First-principles data

According to DFT-PBEsol, CdHg4Se4Te (space group I-4m2) has a volume of 29.8 Å³/atom. According to SOGGA, a slab cut parallel to the (100) plane of MoCs2OF5 (approximately 10 Å thick, {110} in cubic notation, with bromine replacing the outermost fluorine) has a largest spin moment on one atom of 0.849 μB. At the DFT-r2SCAN level, Cu_{Ga} in 2H-GaAs (sublattice concentration 1/18) shows a lattice constant a of 3.974 Å, a lattice constant c of 6.594 Å, a mean distance from the doped site to its 4 nearest neighbours of 2.366 Å and a change in volume per atom of -0.841 %. Measurements on VLuO4 (I41/amd) find a band gap of 3.76 eV (optical absorption). At the revPBE0 level, scheelite-type VLuO4 shows a calculated widest gap near the Fermi level of 5.119 eV and a calculated gap between filled and empty levels of 5.119 eV.